Computed values

* manganese(II) metasilicate clinopyroxene: r2SCAN+D4, Reuss's bound, as under hydrostatic pressure bulk modulus K 69 GPa; vs experiment: bulk modulus 102 GPa (clinopyroxene P21/c)
* FeSb2O4 [P42/mbc]: optB86b-vdW spin moment per Fe atom 3.32 μB; vs experiment: ordered moment 3.8 μB (for Fe, roughly, at 4.2 K, by neutron diffraction, on a powder)
* ZnCr2O4 [Fd-3m]: PBEsol (remark: in its own antiferromagnetic order) net magnetic moment μ 0.00 Bohr magnetons per atom
* CsCl-type caesium bromide: PBE C$_{33}$ 26.8 GPa, C$_{44}$ 4.6 GPa, C$_{66}$ 4.6 GPa; vs experiment: C44 7.5 GPa (single crystal, 293 K, ultrasonic)
* tetragonal PdPb$_2$ [I4/mcm]: AM05 cell parameter a 6.888 angstrom, lattice parameter c 5.804 angstrom; vs experiment: a = 6.849, c = 5.833 Å (CuAl2 type, X-ray diffraction)
* calcite calcium carbonate [R-3c]: PBE+D3 C$_{33}$ 84.8 GPa, C$_{44}$ 34.1 GPa, C$_{66}$ 45.8 GPa; vs experiment: C33 84 GPa (calcite), C44 34.2 GPa (calcite, single crystal, 298 K), C66 46 GPa (Brillouin scattering)
* FeB-type LaSi [Pnma]: LDA atomic volume 24.2 Å³ per atom; vs experiment: volume 25.16 Å³/atom (diffraction)
* cubic LiI (lithium iodide) [Fm-3m]: revPBE heat of formation -1.17 eV/atom; vs experiment: formation enthalpy -270.41 kJ/mol (298.15 K)
* Ba3MgTa2O9 [P-3m1]: HSEsol ε(0) 26.6; vs experiment: static permittivity 24.3 (complex perovskite, ceramic, at microwave frequency, sol-gel powder route)
* cobalt triphosphide skutterudite: rev-vdW-DF2 heat of formation -0.55 eV/atom; vs experiment: formation enthalpy -48.9 kcal/mol (298 K)
* hexagonal LaCu$_2$ [P6/mmm]: RPBE heat of formation -0.24 eV/atom
* ZrI3 [Pmmn]: r2SCAN+rVV10 calculated minimum direct band gap 0.42 eV
* monoclinic HfB$_2$O$_5$ [P2$_1$/c]: r2SCANh heat of formation -3.07 eV/atom
* inverse spinel NiFe2O4 [Imma]: PBEsol polycrystalline shear modulus G 59.7 GPa, Young's modulus of a randomly oriented polycrystal 162 GPa, polycrystalline Poisson's ratio ν 0.358; vs experiment: NiFe2O4 (Fd-3m): Young's modulus 180 GPa, Poisson's ratio 0.327 (polycrystal, 298 K); NiFe2O4 (trevorite, Fd-3m): shear modulus 71.3 GPa (ultrasonic)
* trirutile nickel tantalate: RPBE heat of formation -2.21 eV/atom
* half-Heusler titanium cobalt antimonide: PBE0 polycrystalline shear modulus G 89.0 GPa, Young's modulus of a randomly oriented polycrystal 226 GPa, polycrystalline Poisson's ratio ν 0.272, C$_{11}$ 308 GPa, C$_{12}$ 93.9 GPa, C$_{13}$ 93.9 GPa; vs experiment: Young's modulus 196 GPa (half-Heusler, polycrystal, spark plasma sintered, PEM)
* KClO4 [Pnma]: r2SCANh ε(0) 5.7; vs experiment: static permittivity 5.9 (295 K, dielectric measurement at 2 MHz)
* francisite (BiCu$_3$O$_2$(SeO$_3$)$_2$Cl): PBE0 atomic volume 15.1 Å³ per atom; vs experiment: volume 14.73 Å³/atom (diffraction)
* orthorhombic LaNi [Cmcm]: HSE06 heat of formation -0.29 eV/atom; vs experiment: formation enthalpy -49.6 kJ/mol (CrB type)
* full-Heusler Ru$_2$MnGe: PBEsol heat of formation -0.23 eV/atom
* fluorite-type lead difluoride: PBEsol clamped-ion dielectric permittivity ε(∞) 3.40; vs experiment: electronic permittivity 2.9 (fluorite, approximate value)
* tetragonal iron hemiboride: B3LYP net magnetic moment μ 1.64 Bohr magnetons per atom; vs experiment: saturation moment per atom 1.27 μB (0 K, absolute saturation)
* A15 Nb$_3$Ir: BEEF-vdW longitudinal elastic wave velocity 5.61 km/s, shear sound velocity 3.02 km/s, Debye temp. 384 K; vs experiment: Debye temperature 377 K (calorimetric, specific heat)
* chalcopyrite copper aluminium disulphide: B3LYP polycrystalline shear modulus G 37.2 GPa, Young's modulus of a randomly oriented polycrystal 95.2 GPa, polycrystalline Poisson's ratio ν 0.280, C$_{11}$ 101 GPa, C$_{12}$ 53.2 GPa, C$_{13}$ 58.0 GPa